Crystal, Space group, System, lab value, Method, Remark, Result
GeSi, R3̄m, +1.5% biaxial (0001) strain at constant perpendicular cell length, "Si0.5Ge0.5 (alloy, amorphous): optical gap = 1.45 eV (film, hydrogenated a-Si,Ge:H, about 50 at.% Ge, glow discharge, Tauc plot)", DFT (LDA), -, calculated energy gap 0.19 eV
AlIn₃NP₃, Cm, -, -, GFN1-xTB (tight binding), -, highest phonon frequency at q = 0 for the cell used in the calculation 524.9 cm^-1; In₄NP₃–Al₄NP₃ mixing energy (Cm endmembers as reference) -172.6 meV/atom
AlCo₂Mn, Fm3̄m, ε_biax = +0.8% in the (001) plane, -, MACE-MPA-0 (machine-learned potential), without LO-TO splitting, top zone-centre optical mode 323 cm^-1
Sr2AgAuO4, C2/m, -, -, DFT-PBEsol, -, heat of formation -1.58 eV/atom
half-Heusler GePdTi, -, ε_biax = +0.75% in the (110) plane, -, DFT-HSE06, -, calculated minimum direct band gap 1.945 eV; energy difference ΔE with respect to the unstrained lattice 1.612 meV/atom; mean biaxial stress (tension positive) 1.874 GPa
AlGaInP₃, P6₃mc, -, -, AM05, -, calculated energy gap 1.04 eV
disodium disulfide, R3m, -, -, DFT-PBEsol, -, calculated energy gap 1.01 eV
silver tetrathioarsenate, Pmn2₁, -, volume = 22.33 Å³/atom (diffraction), PET-MAD-S 1.6 (machine-learned potential), -, mean atomic volume 22.3 Å³ per atom
weberite-type La₃O₇Ta, Cmcm, -1% uniaxial deformation along [100], -, DFT-PBEsol, -, energy difference ΔE with respect to the unstrained lattice 0.803 meV/atom; stress along the uniaxial loading direction (positive for tension) -1.738 GPa
Cd₄S₃Se₂TeZn₂, P1, -, -, Stillinger-Weber (force field), -, polycrystalline transverse sound velocity 2.543 km s⁻¹; Debye temperature from elastic constants 286.4 K
Zr3S2Se4, P-3m1, -1% biaxial strain in the (0001) plane, -, rVV10, without LO-TO splitting, top zone-centre optical mode 314 cm^-1
B₆Hf₂Sc, P6/mmm, -, -, PET-OMat-S (machine-learned potential), -, heat of formation -0.97 eV/atom